Calculated properties

When potassium lanthanum sulfide [R-3m] is calculated with hybrid DFT (HSE06), the theoretical bandgap energy is 3.53 eV. In the lab, KLaS2 (R-3m) shows a band gap of 3.82 eV (doped, band edge in photoluminescence excitation).
When As24Cd11Mo [P2] is calculated with hybrid DFT (HSE06), the theoretical bandgap energy is 0.36 eV.